Simulation summary

## Y4SbTe3 (I4/mmm)
r2SCAN+rVV10 results
E$_{form}$: -1.5 eV/atom

## X2-Lu2SiO5 (C2/c)
r2SCAN results
E$_{form}$: -3.6 eV/atom

## LiGdMo2O8 (P2/c)
r2SCAN+U results
E$_{form}$: -2.5 eV/atom

## 6H-BaTcO$_3$, no spin
r2SCAN results
E$_{form}$: -2.3 eV/atom

## Cu$_3$HfSe$_4$ (P$\bar{4}$3m, #215)
r2SCAN results
E$_{form}$: -0.6 eV/atom

## BaRuB (P4/nmm, #129)
LDA results
E$_{form}$: -0.2 eV/atom

## FePO$_4$-II
r2SCAN+U results
E$_{form}$: -2.2 eV/atom
experiment: FePO4 (phase not stated): formation enthalpy -299.6 kcal/mol (298 K)

## orthorhombic SrZrO$_3$ (Pnma, #62)
r2SCAN results
E$_{form}$: -3.6 eV/atom
experiment: formation enthalpy -1767.3 kJ/mol (298 K)

## PtSi$_3$P$_2$ (P1, #1)
r2SCAN results
E$_{form}$: -0.5 eV/atom

## Ti4PdCu (P4/mmm)
r2SCAN results
E$_{form}$: -0.3 eV/atom

## LaTe3 (Cmcm)
optB86b-vdW results
E$_{form}$: -1.1 eV/atom

## MnCuAl$_2$ (I4/mmm, #139)
r2SCAN results
E$_{form}$: -0.2 eV/atom

## LaPu2O6 (Immm)
r2SCAN results
E$_{form}$: -3.5 eV/atom

## cubic perovskite MgSnO$_3$
r2SCAN results
E$_{form}$: -1.7 eV/atom

## Al6Ni4Nd (No. 187)
r2SCAN results
E$_{form}$: -0.6 eV/atom

## Cu$_2$Ga (P6$_3$/mmc, #194)
r2SCAN results
E$_{form}$: -0.1 eV/atom

## MnCoGa (I4mm, #107)
r2SCAN results
E$_{form}$: -0.3 eV/atom

## AlSbO$_4$·H$_2$O (P$\bar{1}$, #2)
r2SCAN results
E$_{form}$: -1.7 eV/atom

## Ti$_5$Fe$_3$ (P4/mmm, #123)
r2SCAN results
E$_{form}$: -0.1 eV/atom

## HgSO4 (F-43m)
r2SCAN results
E$_{form}$: -0.9 eV/atom
experiment: HgSO4 (Pmn21): formation enthalpy -707.4 kJ/mol (powder, standard thermochemical table)

## TiNb$_3$S$_6$ (P6$_3$22, #182)
r2SCAN+rVV10 results
E$_{form}$: -1.5 eV/atom

## Y3GaO (Cmcm)
r2SCAN results
E$_{form}$: -1.6 eV/atom

## LiScSn2 (P4/mmm)
r2SCAN results
E$_{form}$: -0.5 eV/atom

## HfVGe (I4/mmm, #139)
r2SCAN results
E$_{form}$: -0.7 eV/atom

## Co$_2$CrAl (Fm$\bar{3}$m, #225)
r2SCAN results
E$_{form}$: -0.2 eV/atom

## LaNbSi$_3$ (P6$_3$/mmc, #194)
r2SCAN results
E$_{form}$: -0.7 eV/atom

## NaCdAs (P4/nmm, #129)
r2SCAN results
E$_{form}$: -0.5 eV/atom

## BiInTe (P$\bar{3}$m1, #164)
r2SCAN+rVV10 results
E$_{form}$: -0.3 eV/atom

## CuV$_4$O$_{11}$ (Cm, #8)
r2SCAN+U results
E$_{form}$: -2.1 eV/atom

## Ca$_4$MnO$_5$ (C2/m, #12)
r2SCAN+U results
E$_{form}$: -3.0 eV/atom

## Fe$_5$GeB$_2$ (I4/mcm, #140)
r2SCAN results
E$_{form}$: -0.2 eV/atom

## Ti$_2$Nb$_2$C$_3$ (R$\bar{3}$m, #166)
r2SCAN results
E$_{form}$: -0.8 eV/atom